Simulation summary

ordered TiNCl0.75Br0.25 (space group Fmm2, orthorhombic), free-standing 2D crystal, 2 layers
functional: DFT (LDA)
computed Eg (direct): 0.293 eV

γ-CuBr(110) (space group F-43m, cubic), 4.0 Å film
functional: PBEsol+D3(BJ)
computed Eg (direct): 1.419 eV
measured: bulk CuBr (F-43m): band gap = 3.07 eV (1.6 K)

WSSe (space group P-3m1, trigonal), free-standing 2D crystal, 3 layers
functional: DFT-PBE
computed Eg (direct): 1.774 eV
measured: WSSe (alloy, P63/mmc): optical gap = 1.77 eV (1 layer, micro-photoluminescence peak)

BeGeAs2 (space group R3m), (11-20) surface, 7.6 Å film
functional: PW91
computed Eg (direct): 0.691 eV

ordered Hf0.5Zr0.5O2(100) (space group Pmmn, orthorhombic), 3.6 Å film
functional: HSE06@PBE
computed Eg (direct): 5.598 eV

beta-InSe (space group P6_3/mmc, hexagonal), free-standing 2D crystal, 2 layers
functional: HSE06@PBE
computed Eg (direct): 1.723 eV
measured: InSe (P63/mmc): band gap = 1.34 eV (as the energy of the lowest free exciton, at 17 K, by optical absorption, on a single crystal)

alpha-LiFeO2-type LiInO2
functional: DFT-PBE
computed Eg (direct): 2.435 eV

ordered CdSe0.5Te0.5(11-20) (space group R3m, rhombohedral), 6.7 Å film
functional: PBE+D3
computed Eg (direct): 1.518 eV

MgHfTiO5(100) (space group C2/m, monoclinic), 10.0 Å film
functional: HSEsol
computed Eg (direct): 4.176 eV

half-Heusler ScAuSn (space group F-43m)
functional: vdW-DF-C09
computed Eg (direct): 1.385 eV

ordered Hf0.5Zr0.5S2 (space group C2/m, monoclinic), free-standing 2D crystal, 1 layer
functional: PBE+D3(BJ)
computed Eg (direct): 1.111 eV

GeSiO4 (space group Cmmm), (100) surface, 6.1 Å film
functional: WC
computed Eg (direct): 3.268 eV